Computed values

| Compound | Symmetry | Case | Method | Remark | Result | experiment |
|---|---|---|---|---|---|---|
| CaNaSbTe<sub>3</sub> | Cm | - | r2SCAN+rVV10 | - | computed lowest direct bandgap 1.41 eV | - |
| hafnium indium nitride Hf<sub>3</sub>InN | Pm-3m | (211) surface plane | r2SCAN | - | specific surface energy 1.67 J m⁻² | - |
| calcium gadolinium silver oxide Ca<sub>8</sub>Gd<sub>15</sub>AgO<sub>32</sub> | C2/m | - | r2SCAN | - | shear modulus G 42 GPa; modulus of elasticity 113 GPa | - |
| pyrochlore Hf<sub>2</sub>Ho<sub>2</sub>O<sub>7</sub> | - | - | r2SCAN | - | density ρ 9.40 g/cm3; E<sub>compound</sub> − E<sub>competing</sub> phases 49 meV per atom | - |
| N<sub>2</sub>O | Pnma | - | rev-vdW-DF2 | - | atomic volume 16.0 Å³/atom | - |
| Ti<sub>4</sub>C<sub>3</sub>N | I4/mmm | - | r2SCAN | - | shear modulus G 212 GPa; modulus of elasticity 506 GPa | - |
| BaPd intermetallic | Pm-3m | hydrogen in an interstitial position (H<sub>i</sub>) | r2SCAN | in a cell of 8 atoms | H–host binding energy for a single guest atom 0.52 eV; effective volume of one added hydrogen atom 3.3 Å³ | - |
| barium iridium oxide BaIrO<sub>4</sub> | P-1 | (001) surface plane | r2SCAN | - | specific surface energy 0.46 J m⁻² | - |
| Nb<sub>8</sub>TlP<sub>4</sub>Se<sub>8</sub> | P-6m2 | - | r2SCAN+rVV10 | - | density ρ 6.03 g/cm3; cohesive energy of the solid 5.39 eV atom⁻¹; DOS(E<sub>F</sub>) 0.52 per eV per atom | - |
| manganese oxide MnO | P6<sub>3</sub>/mmc | - | r2SCAN+U | - | enthalpy of formation -1.95 eV atom⁻¹ | MnO (cubic, Fm-3m): formation enthalpy = -385 kJ/mol, or -2 eV/atom (298 K) |
| Sr<sub>5</sub>O<sub>4</sub>Te | Cmcm | - | r2SCAN | - | bulk modulus K 60 GPa | - |
| TaCoNi<sub>2</sub> intermetallic | Cmcm | (010) surface plane | r2SCAN | - | specific surface energy 2.48 J m⁻² | - |
| zirconium zinc arsenide ZrZnAs<sub>2</sub> | Pmmn | - | r2SCAN | - | density ρ 6.82 g/cm3; E<sub>compound</sub> − E<sub>competing</sub> phases 52 meV per atom; cohesive energy of the solid 3.95 eV atom⁻¹; DOS(E<sub>F</sub>) 0.28 per eV per atom | - |
| Nb<sub>4</sub>CoGa intermetallic | P4/mcc | (111) surface plane, without spin polarization | r2SCAN | - | specific surface energy 2.46 J m⁻² | - |
| Mg<sub>2</sub>AsN<sub>3</sub> | Cmc2<sub>1</sub> | - | r2SCANh | - | magnetic moment per atom 0.00 Bohr magnetons per atom | - |
| ScMg4NbRh4 | Cmmm | - | r2SCAN | - | shear modulus G 59 GPa; modulus of elasticity 147 GPa | - |
| Sr2ZrTiN4 | P4/nmm | (001) surface | r2SCAN | - | specific surface energy 0.79 J m⁻² | - |
| CsBa20O20 | P1 | - | r2SCAN+rVV10 | - | flatness of the equilibrium crystal habit 1; relative area of the most exposed facet family in the Wulff construction 34 % | - |
| NaOCN | R3m | - | r2SCAN | - | enthalpy of formation -1.04 eV atom⁻¹ | formation enthalpy = -405 kJ/mol (298.15 K, critically evaluated thermochemical data) |
| Ta<sub>8</sub>K<sub>3</sub>Te<sub>4</sub>Se<sub>6</sub>S<sub>6</sub> | P-6m2 | - | r2SCAN | - | enthalpy of formation -1.08 eV atom⁻¹ | - |
| MgZrN2 | P3m1 | - | r2SCAN | - | density ρ 4.70 g/cm3; cohesive energy of the solid 5.76 eV atom⁻¹ | - |
| NbTlK<sub>3</sub>O<sub>3</sub>F<sub>3</sub> | I4mm | - | r2SCAN+rVV10 | - | enthalpy of formation -2.68 eV atom⁻¹ | - |
| SnZn<sub>7</sub>Mg<sub>2</sub>PbTeO<sub>16</sub> | C222<sub>1</sub> | - | r2SCAN | - | magnetic moment per atom 0.00 Bohr magnetons per atom | - |
| InSiSe<sub>3</sub> | R-3 | - | HSE06 | - | computed lowest direct bandgap 2.10 eV; bandgap calculated with spin–orbit coupling (SOC) 1.66 eV | - |